DFT results

Task: estimate the r²SCAN result for LaSm2Th4N7 in R-3m.
Answer: G-modulus 92 GPa and E-modulus 232 GPa

Q: What does r²SCAN+rVV10 give for Ag2CuPO4 in P1?
A: The total magnetic moment per atom is 0.00 μ_B/atom.

Q: What does r²SCAN give for FeCoB2 in Pmmn?
A: The bulk elastic modulus is 271 GPa.

Q: What does r²SCAN give for NaSc2O3 in P-3m1?
A: The bulk elastic modulus is 130 GPa.

Q: What does strained cells' stresses (r²SCAN+rVV10) give for ordered ZnTe0.8S0.2 in Imm2?
A: The input longitudinal modulus for the AMSET calculation is 92 GPa.

Q: What does r²SCAN give for Ta2CdC in P6_3/mmc?
A: The E_f is -0.39 eV/atom.

Task: estimate the r²SCAN+U result for NiGeO3 in C2/c.
Answer: G-modulus 70 GPa and E-modulus 181 GPa

Task: estimate the r²SCAN+rVV10 result for a (100)-oriented surface of Sc2O in Pn-3m.
Answer: surface energy γ 1.12 J m⁻²

Task: estimate the PBEsol, with HSE06's band energies result for GaAlSb2 in I-42d (carriers: electrons) (remark: not converged).
Answer: μn from full matrix elements, maximum over axes 1500 cm²/Vs and in-plane (basal) mobility of electrons in a uniaxial crystal 1500 cm²/Vs

Task: estimate the r²SCAN+U result for CuO in Pm-3m.
Answer: bulk elastic modulus 183 GPa

Task: estimate the r²SCAN result for Zr4BeB7 in P-6m2.
Answer: total magnetic moment per atom 0.00 μ_B/atom

Task: estimate the r²SCAN+rVV10 result for As2Se2S in P2_1.
Answer: atomic volume 26.5 Å3/atom

Task: estimate the r²SCAN+rVV10 result for AlHCl2 in Immm.
Answer: volumetric mass density 2.39 g/cm3, energy relative to competing phases -8 meV atom⁻¹ and cohesion energy 3.45 eV/atom

Task: estimate the phonons alone in PBEsol, at 300 K result for Ti3GeN in Cmcm.
Answer: electron mean free path at 300 K 6.8 nm

Q: What does r²SCAN+rVV10 give for a (011)-oriented surface of HOF in P2_12_12_1?
A: The E_vac − E_VBM is 8.40 eV.

Task: estimate the r²SCAN+rVV10 result for the (0001) surface of Cs2NaPd3IrTe6 in R-3m (remark: may be polar).
Answer: surface energy γ 0.39 J m⁻²

Q: What does r²SCAN give for Ca2Mg(CO3)3 in Cc (temperature: 300)?
A: The lattice contribution to the c-axis thermal conductivity at 300 K from Boltzmann transport theory at the r2SCAN level is 1.59 W/m-K.

Q: What does r²SCAN give for a (111)-oriented surface of MgIr2O4 in Fd-3m?
A: The E_vac − E_VBM is 5.72 eV.

Q: What does HSE06 give for zincospiroffite (Zn2Te3O8)?
A: The calculated minimum direct energy gap is 4.75 eV.

Q: What does r²SCAN give for Ba3LaIr in P4/mmm?
A: The E_f is -0.28 eV/atom.

Task: estimate the r²SCAN+rVV10 result for RhIrSe3 in Pca21.
Answer: total magnetic moment per atom 0.00 μ_B/atom

Q: What does r²SCAN+rVV10 give for KBaCu2Sb2 in Pnnm?
A: The total magnetic moment per atom is 0.00 μ_B/atom.

Q: What does r²SCANh give for ilmenite-type NaNbO3 in R-3?
A: The calculated minimum direct energy gap is 5.48 eV, the calculated electronic band gap Eg with SOC included is 5.48 eV, the volumetric mass density is 4.28 g/cm3 and the energy relative to competing phases is -49 meV atom⁻¹.
As measured, NaNbO3 (Pbcm) has a smallest direct gap of 4.45 eV (295 K, spectroscopic ellipsometry) and a band gap of 3.48 eV. As measured, NaNbO3 (natroniobite) has a density of 4.4 g/cm³ (natural mineral).

Q: What does r²SCAN+U give for Cr2SnO4 in R-3m?
A: The calculated band gap is 1.37 eV.

Task: estimate the HSE06 result for ordered Ge0.125Si0.875C in P-4m2.
Answer: calculated electronic band gap Eg with SOC included 2.26 eV, volumetric mass density 3.62 g/cm3 and energy relative to competing phases 52 meV atom⁻¹

Task: estimate the optB86b-vdW result for AsP in R3m.
Answer: total magnetic moment per atom 0.00 μ_B/atom

Task: estimate the r²SCAN result for a (10-13)-oriented surface of VRuSi in P6_3/mmc (remark: perhaps lowered by a distortion).
Answer: surface energy γ 1.95 J m⁻²

Task: estimate the r²SCAN result for Sc2S3 in C2/m (temperature: 300).
Answer: maximum directional lattice thermal conductivity at 300 K from the Boltzmann transport equation with r2SCAN 7.95 W/m-K, direction-averaged phonon thermal conductivity of the isotopically pure crystal at 300 K from the Boltzmann transport equation with r2SCAN 5.13 W/m-K, relative weight of four-phonon processes in the scattering of heat-conducting phonons at 300 K (r2SCAN Boltzmann transport) 6.2 %, phonon mean free path at which the normalized cumulative κL reaches 0.5 (BTE with r2SCAN, T = 300 K) 39.9 nm, lattice thermal conductivity κa at 300 K from r2SCAN BTE calculations 3.97 W/m-K and lattice thermal conductivity along the b axis at 300 K (BTE, r2SCAN) 7.95 W/m-K

Q: What does r²SCAN give for HgPdPt2S4 in P4_2/mmc?
A: The atomic volume is 20.3 Å3/atom.

Task: estimate the HSE06 result for VSbO4 in I41/amd.
Answer: calculated minimum direct energy gap 2.33 eV and calculated electronic band gap Eg with SOC included 2.30 eV

Task: estimate the HSE06 result for SbBO3 in Pc.
Answer: calculated minimum direct energy gap 4.76 eV, calculated electronic band gap Eg with SOC included 4.72 eV, volumetric mass density 3.53 g/cm3 and energy relative to competing phases 61 meV atom⁻¹

Task: estimate the anisotropic Eliashberg theory in r²SCAN result for TaPt2 in Cmcm.
Answer: Tc (anisotropic Eliashberg, r2SCAN) 0.3 K